[PBEsol] PtSe2 in P-3m1: lattice constant a = 3.760 Å, unit cell dimension c = 4.869 Å [lab value: a = 3.73, c = 5.07 Å (CdI2 type, X-ray diffraction)]
[LAK] orthorhombic samarium chromite: lattice constant a = 5.584 Å, lattice parameter b = 7.726 Å, unit cell dimension c = 5.406 Å [lab value: a = 5.501, b = 7.645, c = 5.368 Å (polycrystal, 295 K, powder X-ray diffraction, on the paper's own axes)]
[AM05] CaTi2O4-type magnesium chromite: lattice constant a = 2.785 Å, lattice parameter b = 9.510 Å, unit cell dimension c = 9.668 Å [lab value: a = 2.851, b = 9.489, c = 9.679 Å (powder, X-ray diffraction, on the paper's own axes)]
[PBE+D3] 1T-titanium disulfide in P3̄m1: lattice constant a = 3.361 Å, unit cell dimension c = 5.526 Å [lab value: a = 3.407, c = 5.695 Å (CdI2 type, single crystal, X-ray diffraction)]
[revTPSS] barium-I: lattice constant a = 4.977 Å [lab value: a = 5.01 Å (bcc, 298 K)]
[PBE+U] FeSiO3 in Pbca: lattice constant a = 5.367 Å, lattice parameter b = 18.657 Å, unit cell dimension c = 9.287 Å [lab value: a = 5.237, b = 18.418, c = 9.078 Å (297 K, diffraction, on the paper's own axes)]
[OFR2] hcp technetium: lattice constant a = 2.728 Å, unit cell dimension c = 4.368 Å [lab value: a = 2.74, c = 4.39 Å (hcp, 293 K)]
[vdW-DF2] wurtzstannite copper cadmium germanium sulfide: lattice constant a = 8.003 Å, lattice parameter b = 6.830 Å, unit cell dimension c = 6.559 Å [lab value: a = 7.702, b = 6.549, c = 6.293 Å (orthorhombic wurtzite-like, diffraction, on the paper's own axes)]
[r2SCAN] PbFeO₄B in Pnma: lattice constant a = 7.074 Å, lattice parameter b = 5.977 Å, unit cell dimension c = 8.370 Å [lab value: a = 6.984, b = 5.974, c = 8.345 Å (diffraction, on the paper's own axes)]
[vdW-DF2] B2 NiGa in Pm-3m: lattice constant a = 3.019 Å [lab value: a = 2.879 Å (β, CsCl type)]
[AM05] 413 MAX phase Ti₄AlN₃: lattice constant a = 2.958 Å, unit cell dimension c = 23.274 Å [lab value: a = 2.99, c = 23.37 Å]
[optB86b-vdW] InCsTe₂ in C2/c: lattice constant a = 12.375 Å, lattice parameter b = 12.376 Å, unit cell dimension c = 18.221 Å, beta = 99.69 degrees